Compound  Space group  Case  Theory  Remark  Result  experimental value
MgCdZnTe3  P6_3mc  -  HSE06@PBE  -  calculated smallest direct gap 1.805 eV  -
WMo5  C2/m  (100) slab, 11.5 Å thick layer  SevenNet-0 (machine-learned potential)  -  surface energy 2.8 J/m²  -
NbMoSe4  Pmma  -  r2SCAN+D3(BJ)  doubtful  density of states within about 0.4 eV of the Fermi level 0.467 states/eV per atom  -
Pd2GeSi  Pmn2_1  (100) slab, 6.9 Å thick layer  PBE  -  work function 4.5 eV  -
Hf2Zr2Se3S5  -  sheet  PET-OMAD-S+D3(BJ) (machine-learned potential)  -  energy of mixing from HfZrSe4 and HfZrS4 as such sheets 0.232 meV/atom  -
Ta2NiSe5  Cmcm  -  PBE+D3(BJ)  -  density of states within about 0.4 eV of the Fermi level 0.265 states/eV per atom  -
2H-ZnSe  -  -  MACE-MPA-0 (machine-learned potential)  -  volume 24 Å³ per atom  volume = 22.39 Å³/atom (diffraction)
CdAs2  I4_122  indium substitutional on cadmium (In_Cd), site fraction 1/8  SCAN  -  calculated widest gap near the Fermi level 0.214 eV; calculated gap between filled and empty levels 0.000 eV  undoped CdAs2 (I4122): band gap = 1.0 eV (approximate value, crystalline)
SrPbZrTiO6  I-4  (100) slab, 11.4 Å thick layer  PBE  -  surface energy 0.9 J/m²  -
GeSiO4  Pmn2_1  (100) slab, 8.3 Å thick layer  PBE0@PBE  -  calculated band gap 3.7 eV  -
GaAl3N4  R-3m  neutral interstitial oxygen atom (O_i), 32-atom cell, μi = μi(pure element)  PBE  -  defect formation energy 1.8 eV  -
Ga5P4As  R3m  (11-20) slab, 3.9 Å thick layer  MACE-MPA-0 (machine-learned potential)  -  surface energy 0.6 J/m²  -